Ti3InC2 (P63/mmc)
functional: PET-MAD-S 1.6 (machine-learned potential)
volume: 13 Å^3/atom

ordered Ba0.5Sr0.5SnSe2 (P2/m, #10)
functional: DFT-PBEsol
volume: 30 Å^3/atom

K3Ta2NbO9 (P-3m1, #164)
functional: r2SCAN+D3(BJ)-ATM
volume: 13 Å^3/atom

Zr2Mo3Ir (R-3m, #166)
functional: DFT-r2SCAN
volume: 18 Å^3/atom

TiCoSi (P63mc)
functional: r2SCAN-L
volume: 13 Å^3/atom

AsP7 (P1, #1)
functional: vdW-DF2
volume: 23 Å^3/atom

VPtSSe3 (Pm)
functional: r2SCAN+D3(BJ)
volume: 20 Å^3/atom

NaInS2 (P3m1, #156)
functional: AM05
volume: 24 Å^3/atom
observed: NaInS2 (R-3m): volume 20.76 Å³/atom (diffraction)

MgYAuCu (F-43m)
functional: DFT-r2SCAN
volume: 19 Å^3/atom

Mg4HgS2Se3 (R3m)
functional: PET-OMAD-S (machine-learned potential)
volume: 25 Å^3/atom

Hf3BN2 (Immm, #71), -2.25% (001) biaxial strain
functional: DFT-r2SCAN
volume: 12 Å^3/atom

CuAlSnS4 (I-4, #82)
functional: DFT-HSE06
volume: 22 Å^3/atom

CsCl-type NiMn, uniaxially strained by +1.5% along [111]
functional: HISS
volume: 13 Å^3/atom
observed: unstrained NiMn (Pm-3m): volume 13.23 Å³/atom (diffraction)

zinc-blende CdSe (F-43m), +3% uniaxial strain along [111]
functional: Stillinger-Weber (force field)
volume: 28 Å^3/atom
observed: unstrained CdSe (P63mc): volume 28.05 Å³/atom (diffraction)

LiAgAl2S4 (I-42m, #121)
functional: PET-OMat-S (machine-learned potential)
volume: 21 Å^3/atom

ordered BaS0.25Se0.75 (P4/mmm, #123)
functional: DFT-r2SCAN
volume: 36 Å^3/atom

Cd4SnS5 (I4/mmm, #139)
functional: MS0
volume: 21 Å^3/atom

LiZrRuAs (F-43m, #216)
functional: DFT-HSE06
volume: 15 Å^3/atom

NbTi2C2N (Amm2, #38)
functional: DFT-PBEsol
volume: 11 Å^3/atom

Ba4SbI4Cl (Immm, #71)
functional: DFT-PBEsol
volume: 44 Å^3/atom

CaSnTe2 (P4/mmm, #123)
functional: MS2
volume: 32 Å^3/atom

Cd3Se2Te (P3m1, #156), +3% (0001) biaxial strain
functional: DFT-PBEsol
volume: 31 Å^3/atom

Zr3Ti3Al2Si (P-62m)
functional: HISS
volume: 18 Å^3/atom

K2CN2 (C2/m, #12)
functional: DFT-r2SCAN
volume: 18 Å^3/atom